## CaFI (space group P63/mmc)
SevenNet-0 (machine-learned potential) results
enthalpy of formation: -2.68 eV atom⁻¹

## β-cristobalite SiO2 (space group I-42d)
DFT-PBE results
average volume per atom: 15.6 Å³/atom
expt.: SiO2 (P3121): volume = 12.56 Å³/atom (diffraction)

## KAgSiO3 (space group C2/c)
MACE-MPA-0 (machine-learned potential) results
lowest zone-center optical phonon frequency (negative if imaginary): -38.45 cm⁻¹

## ZrSnSSe3 (space group P3m1), Al_Sn, 1/4 substitution
r²SCAN+D3(BJ) results
a-axis lattice constant: 3.726 Å
unit cell dimension c: 12.31 Å
average distance from the dopant site to its 6 nearest neighbors: 2.584 Å
volume change per atom: -2.137 %

## Re2WMoTe8 (space group Pm)
DFT (LDA) results
remark: doubtful: it includes the strain energy of another functional's geometry
mixing energy relative to W3MoTe8 and Re3MoTe8 in the Pm structure: -7.961 meV/atom

## NiAgCu2 (space group P21/m)
BLYP results
remark: doubtful: it includes the strain energy of another functional's geometry
enthalpy of formation: 0.21 eV atom⁻¹

## Sc4Ir7Si6 (space group Im-3m)
DFT-r2SCAN results
average DOS within approximately ±0.4 eV of the Fermi level: 0.404 states/eV per atom

## AuCu3Sn4 (10-10) (space group P-3m1), 7.4 Å thick
DFT-PBE results
average DOS within approximately ±0.2 eV of the Fermi level: 0.553 states/eV per atom

## rock salt SnTe (001) (space group Fm-3m), 9.6 Å thick
DFT (LDA) results
VBM depth below vacuum: 4.27 eV

## LaYO3 (001) (space group C2/m), 17.2 Å thick
DFT-HSE06 results
theoretical minimum direct band gap: 4.795 eV

## GaAs, (10-10)-oriented film, ca. 10 Å thick, outermost arsenic exchanged for nitrogen
DFT-PBE results
theoretical energy band gap: 0.23 eV

## zinc-blende GaN (space group F-43m), O substituting for N, 1 in 16
DFT-PBE results
ΔE_sub: -0.94 eV